Q: What does SCAN give for NdPO4 (space group P21/c) (remark: 4f levels left out)?
A: The calculated energy gap is 6.37 eV.

In experiments on TaTlS3 (Pnma), the optical gap is 0.78 eV (at an unstated temperature).
Task: estimate the AM05 result for orthorhombic TaTlS$_3$ (space group Pnma).
Answer: calculated energy gap 0.41 eV

In experiments on AgInO2 (R-3m), the band gap is 1.92 eV (α, delafossite).
Q: What does r²SCANh give for delafossite silver indium oxide?
A: The calculated energy gap is 1.50 eV.

Experimentally, In4Te3 (Pnnm) has a band gap of 0.48 eV.
Task: estimate the PBEsol-1/2 result for orthorhombic tetraindium tritelluride (space group Pnnm) (geometry optimized at the r²SCAN+rVV10 level).
Answer: calculated energy gap 0.35 eV